First-principles data

We ran MACE-MPA-0+D3(BJ) (machine-learned potential) on Na3As-type trilithium phosphide (ε<sub>biax</sub> = +1% in the (11-20) plane) and found that its cell volume per atom is 13.8 Å^3/atom. Experimentally, unstrained Li3P (P63/mmc) has a volume of 14.63 Å³/atom (167 K, diffraction).
We ran PBE+D3(BJ) on trigonal W<sub>2</sub>SeTe<sub>3</sub> [No. 164] (P-3m1 site ordering, fraction of unlike pairs = 20%) and found that its cell volume per atom is 23.1 Å^3/atom.
When CaMgAsI [Pmm2] is calculated with PET-OMat-S (machine-learned potential), the cell volume per atom is 37.4 Å^3/atom.
When tetragonal VCa<sub>2</sub>SeO<sub>6</sub> [No. 87] is calculated with PBE+U, the cell volume per atom is 11.9 Å^3/atom.
When orthorhombic Ti<sub>2</sub>YKO<sub>6</sub> [No. 38] is calculated with PBE, the cell volume per atom is 12.1 Å^3/atom.
We ran LDA on cubic SnAlMo<sub>6</sub> [No. 200] and found that its cell volume per atom is 15.3 Å^3/atom.
When cubic ruthenia [No. 205] is calculated with vdW-DF-C09, the cell volume per atom is 9.4 Å^3/atom. As measured, RuO2 (P42/mnm) has a volume of 10.46 Å³/atom (diffraction).
When rutile TiO2 [P42/mnm] (-1% uniaxial strain along [100]) is calculated with revPBE, the cell volume per atom is 10.8 Å^3/atom. In experiments on unstrained TiO2 (P42/mnm), the volume is 10.41 Å³/atom (diffraction).
We ran PBE+D3(BJ) on tetragonal Sn<sub>5</sub>MgO<sub>6</sub> [No. 99] (ε<sub>biax</sub> = +1.2% in the (001) plane) and found that its cell volume per atom is 17.5 Å^3/atom.
We ran PBEsol on Zn6S3SeTe2 [P3m1] and found that its cell volume per atom is 22.5 Å^3/atom.
We ran MACE-MPA-0 (machine-learned potential) on β-Si3N4 [P63/m] (-2.4% biaxial strain in the (0001) plane) and found that its cell volume per atom is 10.2 Å^3/atom. In experiments on unstrained Si3N4 (P63/m), the volume is 10.40 Å³/atom (295 K, diffraction).
We ran EAM (force field) on rhombohedral Mo<sub>3</sub>WTa<sub>3</sub> [No. 160] (ε<sub>biax</sub> = -2.25% in the (0001) plane) and found that its cell volume per atom is 16.2 Å^3/atom.
When VOF [R-3] is calculated with LDA, the cell volume per atom is 10.2 Å^3/atom.
We ran PBEsol+U on BaCaTi2O6 [P4mm] and found that its cell volume per atom is 12.2 Å^3/atom.
We ran PBEsol on rhombohedral Ti<sub>3</sub>Hf<sub>4</sub>N<sub>7</sub> [No. 166] (under uniaxial strain of +3% in the [0001] direction) and found that its cell volume per atom is 10.7 Å^3/atom.
When Li2GaAlGe2 [R3m] is calculated with PBE, the cell volume per atom is 18.4 Å^3/atom.
When orthorhombic Sn<sub>4</sub>SSe<sub>2</sub>Te [No. 25] (ε<sub>biax</sub> = +1% in the (001) plane) is calculated with LDA, the cell volume per atom is 27.2 Å^3/atom.
We ran r2SCAN on orthorhombic SnMg<sub>3</sub>Se<sub>2</sub>Te<sub>2</sub> [No. 47] and found that its cell volume per atom is 25.3 Å^3/atom.
We ran LDA on Al2B3N4P [Cm] and found that its cell volume per atom is 10.7 Å^3/atom.
When cubic lanthanum hexaboride [No. 221] (under 8 GPa) is calculated with WC, the cell volume per atom is 9.7 Å^3/atom. In experiments on LaB6 (Pm-3m) at ambient pressure, the volume is 10.26 Å³/atom (diffraction).
We ran PBEsol on LiNbO3-type magnesium metastannate (under uniaxial strain of -3% in the [0001] direction) and found that its cell volume per atom is 11.0 Å^3/atom.
When rhombohedral NbVSiN [No. 160] (under 1.5 GPa) is calculated with PBE, the cell volume per atom is 12.7 Å^3/atom.
We ran PBEsol on tetragonal Al<sub>2</sub>BiScO<sub>6</sub> [No. 123] and found that its cell volume per atom is 10.0 Å^3/atom.
We ran SevenNet-0 (machine-learned potential) on trigonal Ni<sub>4</sub>LiNaO<sub>6</sub> [No. 164] and found that its cell volume per atom is 9.6 Å^3/atom.